Simulation summary

Within DFT-r2SCAN, intermetallic Y<sub>7</sub>NiPd<sub>2</sub> (Cmc2<sub>1</sub>, #36) is found to have a volume of 26.5 Å³ per atom.

monoclinic KZnN₂H₄F (C2/c, No. 15) was studied in DFT-HSE06, where its volume equals 14.1 Å³ per atom.

YZrAsS (P4/nmm, #129) was studied in DFT-r2SCAN, where its volume equals 20.8 Å³ per atom.

Experiment gives InTe (Fm-3m) a volume of 29.22 Å³/atom (diffraction). indium telluride (InTe) (P6<sub>3</sub>/mmc, #194) was studied in r2SCAN+rVV10, where its volume equals 35.6 Å³ per atom.

Within DFT-r2SCAN, potassium copper antimonide (K<sub>3</sub>Cu<sub>3</sub>Sb<sub>2</sub>) (R-3m, #166) is found to have a volume of 28.1 Å³ per atom.

calcium magnesium telluride (CaMgTe<sub>2</sub>) (I4<sub>1</sub>/amd, #141) was studied in r2SCAN+rVV10, where its volume equals 29.2 Å³ per atom.

Within DFT-r2SCAN, intermetallic HfTiIr<sub>2</sub>Pt<sub>4</sub> (I4/mmm, #139) is found to have a volume of 15.3 Å³ per atom.

Within r2SCAN+rVV10, ordered Hg<sub>0.5</sub>Zn<sub>0.5</sub>Se (I-42d, #122) is found to have a volume of 25.4 Å³ per atom.

Within DFT-HSE06, magnesium zinc nickel oxide (Mg<sub>7</sub>Zn<sub>3</sub>Ni<sub>5</sub>O<sub>15</sub>) (Imm2, #44) is found to have a volume of 9.3 Å³ per atom.

(AsF<sub>5</sub>)<sub>15</sub>(COF<sub>4</sub>) (Cm, #8) was studied in r2SCAN+D4, where its volume equals 14.1 Å³ per atom.

vanadium tungsten carbide (VW<sub>3</sub>C<sub>4</sub>) (P6<sub>3</sub>/mmc, #194) was studied in DFT-PBEsol, where its volume equals 9.9 Å³ per atom.

Within r2SCAN+rVV10, GdVSb<sub>17</sub>As<sub>5</sub>S<sub>36</sub> (P1, #1) is found to have a volume of 23.9 Å³ per atom.

Bi11Sc12SbO36 (P1) was studied in DFT-r2SCAN, where its volume equals 13.8 Å³ per atom.

BaGe<sub>3</sub>SiO<sub>9</sub> (P3, #143) was studied in DFT-HSE06, where its volume equals 13.0 Å³ per atom.

Within DFT-r2SCAN, Ge5As4 (C2/m) is found to have a volume of 41.7 Å³ per atom.

Within r2SCAN+rVV10, ordered MgTe<sub>0.25</sub>Se<sub>0.75</sub> (Pm-3m, #221) is found to have a volume of 21.8 Å³ per atom.

Within DFT-r2SCAN, titanium manganese ruthenium silicide (Ti<sub>2</sub>MnRu<sub>3</sub>Si<sub>2</sub>) (P-4m2, #115) is found to have a volume of 12.9 Å³ per atom.

Within DFT-r2SCAN, sodium calcium tin phosphide (NaCa<sub>3</sub>Sn<sub>8</sub>P<sub>8</sub>) (R-3m, #166) is found to have a volume of 24.2 Å³ per atom.

copper scandium indium sulfide (CuSc<sub>2</sub>InS<sub>4</sub>) (Pmma, #51) was studied in r2SCAN+rVV10, where its volume equals 20.0 Å³ per atom.

Within r2SCAN+rVV10, BaLaH<sub>2</sub>OI (P4/nmm, #129) is found to have a volume of 22.6 Å³ per atom.

Zr<sub>4</sub>As<sub>2</sub>O<sub>13</sub> (C2, #5) was studied in DFT-r2SCAN, where its volume equals 15.4 Å³ per atom.

Within r2SCAN+rVV10, CoAlO<sub>2</sub>(OH)<sub>2</sub> (Pm, #6) is found to have a volume of 7.7 Å³ per atom.

Within r2SCAN+rVV10, potassium yttrium zirconium nitride (KY<sub>2</sub>Zr<sub>3</sub>N<sub>6</sub>) (P-3m1, #164) is found to have a volume of 13.8 Å³ per atom.

Within r2SCAN+U, iron titanium tantalum oxide (FeTi<sub>3</sub>TaO<sub>10</sub>) (P4<sub>2</sub>nm, #102) is found to have a volume of 10.7 Å³ per atom.